Calculated properties

Q: What does SevenNet-l3i5+D3(BJ) (machine-learned potential) give for tetragonal Sn2BaCaO6 in P4/mmm?
A: The compression modulus is 148 GPa.

Task: estimate the PBE result for tetragonal InRbTe2 in I4/mcm (remark: without LO-TO splitting).
Answer: highest Γ-point phonon frequency 176 1/cm

Q: What does MACE-MPA-0 (machine-learned potential) give for cubic lithium gallate (LiGaO2) in Fd-3m?
A: The formation energy from the elements is -2.11 eV/atom.

Task: estimate the r²SCAN result for tetragonal SnTiPb2O6 in P4/mmm (remark: doubtful: it includes the strain energy of another functional's geometry).
Answer: formation energy from the elements -2.10 eV/atom

Task: estimate the LDA result for tetragonal NiY2SiS6 in P4/mmm.
Answer: density of states within about 0.2 eV of the Fermi energy 0.368 states/eV per atom

Q: What does PBEsol give for GeSi2C2 in R3m (+1.6% biaxial strain in the (0001) plane, other dimensions held)?
A: The density of states within about 0.2 eV of the Fermi energy is 0.124 states/eV per atom, the energy difference ΔE with respect to the unstrained lattice is 6.651 meV per atom and the average in-plane stress (σxx + σyy)/2 (tensile > 0) is 5.277 GPa.

Q: What does r²SCAN+D3(BJ) give for hexagonal WTaS4 in P-6m2?
A: The density of states within about 0.2 eV of the Fermi energy is 0.387 states/eV per atom.

Q: What does PBEsol+D3 give for In2Ga2Se3Te in P3m1?
A: The calculated band gap Eg is 0.00 eV.

Task: estimate the PBE result for α-Sn in Fd-3m (remark: doubtful).
Answer: density of states within about 0.2 eV of the Fermi energy 0.046 states/eV per atom

Q: What does PET-MAD-S 1.6 (machine-learned potential) give for orthorhombic V2Ti3ZrN6 in Pmm2 (+0.8% biaxial strain in the (001) plane)?
A: The atomic volume is 9.8 A^3/atom.

Q: What does r²SCAN give for orthorhombic Tl2Cs2Br3Cl3 in Fmm2 (+0.8% uniaxial strain along [010])?
A: The atomic volume is 37.5 A^3/atom.

Q: What does GLLB-SC give for 2H-SnS2 in P-3m1 (-3% uniaxial strain along [11-20], other dimensions held)?
A: The calculated smallest direct gap is 2.876 eV.
Measurements on unstrained SnS2 (CdI2 type, P-3m1) find a smallest direct gap of 2.88 eV (single crystal, forbidden direct transitions, optical absorption).

Task: estimate the PBEsol result for hexagonal NbTaC2 in P-6m2.
Answer: atomic volume 12.9 A^3/atom

Task: estimate the PBEsol result for GaAlNP in P3m1 (-3% biaxial strain in the (10-10) plane).
Answer: atomic volume 14.9 A^3/atom

Q: What does PBE give for tetragonal MnIr in P4/mmm (remark: doubtful)?
A: The maximum local spin moment is 1.175 μB.

Q: What does non-SCC DFTB (tight binding) give for quartz (silica) in P3121 (-1% uniaxial strain along [0001])?
A: The atomic volume is 12.2 A^3/atom.
In experiments on unstrained SiO2 (P3121), the volume is 12.62 Å³/atom (diffraction).

Q: What does optB86b-vdW give for trigonal AlBAs2 in P-3m1?
A: The density of states within about 0.2 eV of the Fermi energy is 0.346 states/eV per atom.

Task: estimate the Stillinger-Weber (force field) result for zinc-blende ZnS (+1% biaxial strain in the (111) plane).
Answer: energy difference ΔE with respect to the unstrained lattice 1.159 meV per atom and average in-plane stress (σxx + σyy)/2 (tensile > 0) 0.922 GPa

Q: What does HSE06 give for orthorhombic ScNaSe2O6 in Pnma (+2.25% shear strain between [010] and [100])?
A: The calculated smallest direct gap is 5.399 eV.
In experiments on unstrained ScNaSe2O6 (Pnma), the optical gap is 5.5 eV (298 K, UV-vis diffuse reflectance).

Task: estimate the LDA result for W2SSeTe2 in P3m1.
Answer: calculated band gap Eg 0.34 eV

Task: estimate the PBEsol result for tetragonal Ta3W4 in I4mm (on the lattice of W4Mo3).
Answer: ⟨dNN⟩ 2.642 Å and avg. NN distance at the Ta site (12 neighbors) 2.862 Å

Q: What does PBE give for monoclinic CrNb6As4 in C2/m?
A: The maximum local spin moment is 2.550 μB.

Task: estimate the WC result for cubic ScLa3N in Pm-3m.
Answer: calculated band gap Eg 0.00 eV

Q: What does HSE06@PBE give for cubic potassium hexabromoselenate in Fm-3m?
A: The calculated band gap Eg is 2.52 eV.